Calculated properties

We ran HSEsol on a free-standing 2D crystal of PdS2 and found that its computed widest gap in the density of states around E_F is 2.188 eV and its computed gap between the highest occupied and lowest unoccupied levels is 2.188 eV. We ran mBJ on MgCdZn2O4 (space group Amm2) and found that its computed widest gap in the density of states around E_F is 2.481 eV and its computed gap between the highest occupied and lowest unoccupied levels is 2.481 eV. We ran PBE+D3 on AlAs2Ga3P2 (space group P3m1, No. 156) and found that its computed widest gap in the density of states around E_F is 1.153 eV and its computed gap between the highest occupied and lowest unoccupied levels is 1.153 eV. We ran LDA on GeN4Si2 (space group I-42d, No. 122) and found that its computed widest gap in the density of states around E_F is 3.072 eV and its computed gap between the highest occupied and lowest unoccupied levels is 3.072 eV. We ran PBE on the point defect Cu_{Cd} in Al2CdHfO6 (space group P-3m1, No. 164) (1/4 substitution) and found that its computed widest gap in the density of states around E_F is 0.567 eV and its computed gap between the highest occupied and lowest unoccupied levels is 0.000 eV. When GaAl3N4 (space group Pmn21) is calculated with PBE+D3(BJ), the computed widest gap in the density of states around E_F is 3.375 eV and the computed gap between the highest occupied and lowest unoccupied levels is 3.375 eV. As measured, Al0.75Ga0.25N (alloy, wurtzite, P63mc) has a band gap of 5.25 eV (film, 300 K, deep-UV photoluminescence). When a neutral N vacancy (site 4 of 8) in SnGe3Si2N8 (space group Pm) (28-atom cell) is calculated with HSE06 (remark: doubtful), the computed widest gap in the density of states around E_F is 1.731 eV, the net μ_spin per cell is 0.000 μ_B and the largest local spin magnetic moment μ_spin is 0.000 μ_B. When the point defect Sc_{In}[0] (site 1 of 2) in In2N5Sc2Y (space group R3m, No. 160) (supercell of 30 atoms) is calculated with PBEsol, the computed widest gap in the density of states around E_F is 0.762 eV and the computed gap between the highest occupied and lowest unoccupied levels is 0.762 eV. We ran PBE on the point defect V_{O}[0] (site 4 of 4) in NbO8TaY2 (space group C2, No. 5) (supercell of 24 atoms) and found that its computed widest gap in the density of states around E_F is 2.594 eV and its computed gap between the highest occupied and lowest unoccupied levels is 0.885 eV. We ran HSEsol on Si substituting for Ge (site 1 of 2) in SnGe3Se8 (space group P-4) (1 in 6) and found that its computed widest gap in the density of states around E_F is 2.227 eV and its computed gap between the highest occupied and lowest unoccupied levels is 2.227 eV. When a sheet of AsPTe3 is calculated with LDA, the computed widest gap in the density of states around E_F is 0.531 eV and the computed gap between the highest occupied and lowest unoccupied levels is 0.531 eV. When ZnSiN2 (space group P3m1) is calculated with HSE06@PBE, the computed widest gap in the density of states around E_F is 2.431 eV and the computed gap between the highest occupied and lowest unoccupied levels is 2.431 eV. We ran HSE06 on the point defect N_{O} (2-fold site) in wolframite-type O4WZn (1/16 substitution) (remark: doubtful) and found that its computed widest gap in the density of states around E_F is 1.869 eV. When a neutral Zr interstitial in HfZrO3S (space group Pmm2) (24-atom cell) is calculated with r2SCAN, the computed widest gap in the density of states around E_F is 1.462 eV and the computed gap between the highest occupied and lowest unoccupied levels is 0.000 eV. We ran PBE+D3(BJ) on Al2GaInO6 (space group R3, No. 146) and found that its computed widest gap in the density of states around E_F is 3.285 eV and its computed gap between the highest occupied and lowest unoccupied levels is 3.285 eV. We ran LDA+U on the point defect Fe_{Ni} in ilmenite NiO3Ti (12.5% Fe-doped) (remark: not the ground state; doubtful) and found that its computed widest gap in the density of states around E_F is 1.583 eV. When a free-standing 2D crystal of Bi2SSb2SeTe4 is calculated with LAK, the computed widest gap in the density of states around E_F is 1.071 eV and the computed gap between the highest occupied and lowest unoccupied levels is 1.071 eV. When MgO2Zn (space group R-3m, No. 166) (-1.5% biaxial strain in the (0001) plane ({111} of the parent cubic lattice)) is calculated with HSE06+D3(BJ)-ATM, the computed widest gap in the density of states around E_F is 4.577 eV and the computed gap between the highest occupied and lowest unoccupied levels is 4.577 eV. In experiments on Mg0.5Zn0.5O (alloy), the band gap is 4.5 eV (film, metastable solid solution). When BiGa2Se4 (space group P4/nnc, No. 126) is calculated with PBE0, the computed widest gap in the density of states around E_F is 3.496 eV and the computed gap between the highest occupied and lowest unoccupied levels is 3.496 eV. When the point defect Cl_{F} in B1 FRb (1/16 substitution) is calculated with PBE0@PBE, the computed widest gap in the density of states around E_F is 7.793 eV and the computed gap between the highest occupied and lowest unoccupied levels is 7.793 eV. Experimentally, undoped FRb (rock salt, Fm-3m) has a band gap of 10.3 eV (mostly low-temperature values). When α-O8P2Sr3 (space group R-3m, No. 166) is calculated with PBEsol, the computed widest gap in the density of states around E_F is 5.551 eV and the computed gap between the highest occupied and lowest unoccupied levels is 5.551 eV. We ran LDA on the point defect Mo_{Li}[0] (site 5 of 6) in GeLi6MoO8 (space group P2, No. 3) (supercell of 32 atoms) and found that its computed widest gap in the density of states around E_F is 0.672 eV and its computed gap between the highest occupied and lowest unoccupied levels is 0.000 eV. We ran HSE06 on MoSeTe (space group P-6m2, No. 187) and found that its computed widest gap in the density of states around E_F is 0.941 eV and its computed gap between the highest occupied and lowest unoccupied levels is 0.941 eV. When In substituting for Sn (site 3 of 4) in Sn4S3Se5 (space group P1) (1 in 8) is calculated with rev-vdW-DF2 (remark: doubtful: it relaxed to a cell whose proportions differ from the given one's by over 8%), the computed widest gap in the density of states around E_F is 0.344 eV and the computed gap between the highest occupied and lowest unoccupied levels is 0.000 eV. When Ag substituting for Cd in MgCdSSe (space group P3m1) (1 in 9) is calculated with PBE (remark: doubtful: the moment doesn't fit the electron count, so bands are partly filled on this k-mesh), the computed widest gap in the density of states around E_F is 1.542 eV and the computed gap between the highest occupied and lowest unoccupied levels is 0.000 eV. When ZnCdC2O6 (space group R-3) is calculated with PBE+D3, the computed widest gap in the density of states around E_F is 3.064 eV and the computed gap between the highest occupied and lowest unoccupied levels is 3.064 eV. We ran PBE+D3(BJ) on MoWSSe3 (space group P3m1) and found that its computed widest gap in the density of states around E_F is 0.713 eV and its computed gap between the highest occupied and lowest unoccupied levels is 0.713 eV. When the point defect V_{Te}[0] (site 1 of 4) in a sheet of AsBrSb4Te4 (supercell of 20 atoms) is calculated with PBEsol, the computed widest gap in the density of states around E_F is 0.230 eV and the computed gap between the highest occupied and lowest unoccupied levels is 0.230 eV. We ran HSE06 on the point defect V_{P}[0] (site 2 of 2) in MgO8P2Si (space group Amm2, No. 38) (supercell of 24 atoms) and found that its computed widest gap in the density of states around E_F is 2.561 eV, its computed gap between the highest occupied and lowest unoccupied levels is 2.273 eV, its net μ_spin per cell is 3 μ_B and its largest local spin magnetic moment μ_spin is 0.540 μ_B. When the point defect Zn_{Cd}[0] in CdS2Se2Zn3 (space group Cmm2, No. 35) (supercell of 32 atoms) is calculated with RPBE, the computed widest gap in the density of states around E_F is 1.746 eV and the computed gap between the highest occupied and lowest unoccupied levels is 1.746 eV. We ran RPBE on As3Ga5P2 (space group R3m, No. 160) and found that its computed widest gap in the density of states around E_F is 1.178 eV and its computed gap between the highest occupied and lowest unoccupied levels is 1.178 eV. Measurements on GaAs0.6P0.4 (alloy, F-43m) find a band gap of 1.91 eV (300 K). When monoclinic Ga2O3 is calculated with LDA, the computed widest gap in the density of states around E_F is 2.198 eV and the computed gap between the highest occupied and lowest unoccupied levels is 2.198 eV. In experiments on it, the band gap is 4.7 eV (β).